Simulation summary

We ran mBJ on Al2PAs [R3m] and found that its calculated E_gap is 2.15 eV.
When WHfS3Se [P3m1] (constrained to the WTiS3Se lattice) is calculated with rev-vdW-DF2, the calculated E_gap is 0.00 eV.
We ran HSE06@PBE on SnSiO4 [Pmma] (at a pressure of 6 GPa) and found that its calculated E_gap is 4.54 eV.
We ran RPBE on WPI [P-6m2] and found that its calculated E_gap is 0.00 eV.
When Zr5C2N3 [R-3m] (-3% (0001) biaxial strain) is calculated with PBEsol, the calculated E_gap is 0.00 eV.
When RuB2 [Pmmn] is calculated with r2SCAN, the calculated E_gap is 0.00 eV. In the lab, it shows a band gap of 0 eV (orthorhombic layered, puckered boron honeycomb, metallic, no gap).
When Zr2N [P4_2/mnm] (uniaxially strained by +3.6% along [001], zero transverse strain) is calculated with r2SCAN, the calculated E_gap is 0.00 eV.
We ran GW (G0W0 from PBE) on InScAl2N4 [P3m1] and found that its calculated E_gap is 2.62 eV.
We ran PBEsol on Ga3P2As [Imm2] and found that its calculated E_gap is 1.30 eV.
When Hf3Zr3Al6C10 [P3m1] (+4.5% (11-20) biaxial strain) is calculated with r2SCAN, the calculated E_gap is 0.00 eV.
We ran rev-vdW-DF2 on SnGeBi2Te5 [R3m] and found that its calculated E_gap is 0.24 eV.
We ran r2SCAN on a sheet of GaSbTe2Se and found that its calculated E_gap is 0.00 eV.
We ran PBEsol on Pt2PdNiSi4 [Pm] (shear strain of +2.4% between the [100] and [010] directions) and found that its calculated E_gap is 0.00 eV.
When CdHgPCl [P3m1] is calculated with HSE06, the calculated E_gap is 0.16 eV.
We ran HSE06@PBE on GeSi3O8 [C2/m] (+1% (100) biaxial strain) and found that its calculated E_gap is 5.71 eV.
We ran WC on NbNO [I41md] (+2% uniaxial strain along [110]) and found that its calculated E_gap is 0.95 eV. As measured, NbNO (P21/c) has an optical gap of 2.1 eV (at an unstated temperature, on a film).